Compound, Space group, Method, Result, measured
Ba2MnS3, #63, r²SCAN+rVV10, max. atomic-sphere spin moment m_s 4.03 μ_B, "Ba2MnS3 (orthorhombic Pnma): ordered moment = 3.38 μB (single crystal, for Mn, 4 K, single-crystal neutron diffraction)"
FeLa, #166, r²SCAN+rVV10, La 5d orbital occupancy per atom 2.5; normalized first moment of the occupied La 5d projected density of states about E_F -1.44 eV; La 4f orbital occupancy per atom 0.2; normalized first moment of the occupied La 4f projected density of states about E_F -1.07 eV; Fe 3d orbital occupancy per atom 6.7; normalized first moment of the occupied Fe 3d projected density of states about E_F -2.14 eV, -